Simulation summary

[DFT-r2SCAN] Al2SiO5 (Pnnm): V/N = 11 A^3/atom [experiment: volume 10.70 Å³/atom (298 K, diffraction)]
[derived from HSE06, and from the study of doping limits (r2SCAN+rVV10, against HSE06's band edges)] AgHg2InSe4 (#8): Fermi energy range ΔE_F between the two doping limits = 0.39 eV
[r2SCAN+rVV10] HgCd2(11-20) surface (#164): work function = 4.1 eV
[DFT-r2SCAN] double perovskite Ba2ZnWO6(331) surface: surface energy σ = 1.1 J m⁻²
[r2SCANh] BaPdSe (#198): calculated lowest direct bandgap = 1.71 eV, calculated E_g (with SOC) = 1.23 eV, density = 6.61 g cm⁻³, formation energy with respect to competing phases = 251 meV per atom
[DFT-r2SCAN] Na2Mo3O10 (#15): B_0 = 32 GPa
[r2SCAN+rVV10] Ta6NbPdSe (#129): formation enthalpy = -0.3 eV/atom
[r2SCAN+rVV10] InTe (#187): rigidity modulus = 13 GPa, elastic modulus = 34 GPa